compound; symmetry; functional; cell volume per atom [Å³/atom]; measured
C; Immm, orthorhombic; r²SCAN+rVV10; 10.2; volume 10.30 Å³/atom (diffraction)
Pb₃Sr₂O₈; P6₃mc, hexagonal; DFT-r2SCAN; 17.0; -
Bi₂Pd₃S₂; I2₁3, cubic; r²SCAN+rVV10; 20.7; -
orthorhombic TiY₂O₅; -; r²SCANh; 13.3; -
CaCu2Au4; I4/mmm; DFT-r2SCAN; 17.6; -
AgHg2GaTe4; I-42m; DFT-HSE06; 33.1; -
Mn3Fe5; Cmmm; DFT-r2SCAN; 12.3; -
Sc₄SbS₂; C2/m, monoclinic; r²SCAN+rVV10; 21.7; -